Computed values

According to PBE+D3(BJ), In3Ga2P4As (space group R3m, no. 160) has a calculated smallest direct gap of 0.277 eV.

According to SevenNet-l3i5 (machine-learned potential), PtAu4 (space group Immm) has a volume of 17 Å³/atom.

At the RPBE level, Pd4GeSi3 (space group Pm) (-3% biaxial strain in the (010) plane, other dimensions held) shows a density of states within about 0.2 eV of the Fermi level of 0.221 states/eV per atom.

According to GFN1-xTB (tight binding), GaAl2As3 (space group I-4m2) (+2% uniaxial strain along [001]) has a lowest optical phonon at the zone centre (negative if imaginary) of 58.54 cm⁻¹.

According to GFN1-xTB (tight binding), In5P4Sb (space group R3m, no. 160) (biaxially strained by +1% in the (11-20) plane) has an energy relative to the unstrained cell of 1.302 meV/atom and a mean in-plane stress, positive in tension of 0.999 GPa.

At the Stillinger-Weber (force field) level, Cd2HgS2Se (space group P3m1) shows a shear modulus (Hill average) of 32.11 GPa, a Young's modulus (Hill average) of 81.45 GPa, an elastic constant C11 of 104.0 GPa, an elastic constant C12 of 36.20 GPa, an elastic constant C13 of 34.41 GPa and an elastic constant C33 of 109.7 GPa.

At the r2SCAN+rVV10 level, InGa3Se3S (space group P3m1, no. 156) (under uniaxial strain of +1% in the [0001] direction) shows a calculated smallest direct gap of 1.397 eV.

According to DFT-LDA, Zn2SSe (space group Amm2, no. 38) has a volume of 19 Å³/atom.

According to DFT (PBEsol), Co3Cu3Ni2 (space group Pmm2, no. 25) has a formation energy of 0.1 eV/atom.

According to DFT (PBEsol), In3GaP3Sb (space group Pm, no. 6) (+1% [010] uniaxial strain, lateral dimensions fixed) has an energy relative to the unstrained cell of 0.786 meV/atom and a uniaxial stress, positive in tension of 1.015 GPa.

At the DFT (PBE) level, full-Heusler MnFe2Si (under uniaxial strain of +2.4% in the [111] direction) shows a magnetic moment of 0.7 μB/atom. Experimentally, unstrained MnFe2Si (L21, Fm-3m) has a saturation moment per atom of 0.44 μB (spontaneous magnetisation at 4.2 or 5 K).

According to PBE+D3(BJ), WSSe (space group Cm, no. 8) (biaxially strained by -0.8% in the (100) plane) has a hole mass (harmonic mean over directions) of 0.789 m_e, an energy relative to the unstrained cell of 2.099 meV/atom and a mean in-plane stress, positive in tension of -2.184 GPa.

At the DFT (PBEsol) level, FeAs (space group Pnma, no. 62) (same cell size and shape as FeP) shows a largest spin moment on one atom of 0.573 μB. Measurements on FeAs (Pnma) find an ordered moment of 0.5 μB (for Fe, taking the order as a simple spiral, at 4 K, by neutron diffraction, on a powder).

According to DFT (PBEsol), In2Al2PSb3 (space group Pmm2) has a lowest optical phonon at the zone centre (negative if imaginary) of 39.19 cm⁻¹.

At the DFT-LDA level, Sn2SSe (space group Pmn2_1, no. 31) (biaxially strained by +2% in the (010) plane) shows an energy relative to the unstrained cell of 5.238 meV/atom and a mean in-plane stress, positive in tension of 1.622 GPa.

At the DFT (PBEsol) level, FeCoSi4 (space group R-3m, no. 166) (biaxially strained by -2.4% in the (0001) plane) (remark: doubtful) shows an energy relative to the unstrained cell of 11.17 meV/atom.

According to r2SCAN meta-GGA, LaSi2TaO8 (space group I-4m2, no. 119) has a bulk modulus of 198 GPa.

According to DFT (PBE), GeHfO3 (space group Amm2) has an electron effective mass of 0.57 m_e.

According to PBE0, TiO2 (space group P3_221, no. 154) (biaxially strained by -1.6% in the (0001) plane) has a calculated smallest direct gap of 5.737 eV. In the lab, unstrained TiO2 (anatase, I41/amd) shows a smallest direct gap of 3.5 eV.

At the PBE+D3 level, Ga6Se5S (space group Cm, no. 8) shows an electron effective mass of 0.12 m_e.

According to DFT (PBEsol), Cd3SnTe4 (space group Pm-3m, no. 221) has a lowest optical phonon at the zone centre (negative if imaginary) of 31.06 cm⁻¹.

At the TPSS level, TiWSi4 (space group Amm2, no. 38) shows a density of states within about 0.2 eV of the Fermi level of 0.558 states/eV per atom.

At the PET-OMAD-S (machine-learned potential) level, Al3PAs2 (space group I-4m2, no. 119) (remark: without LO-TO splitting) shows a highest zone-center phonon of 419 cm-1.

At the rev-vdW-DF2 level, beta-CoAl shows a volume of 11 Å³/atom.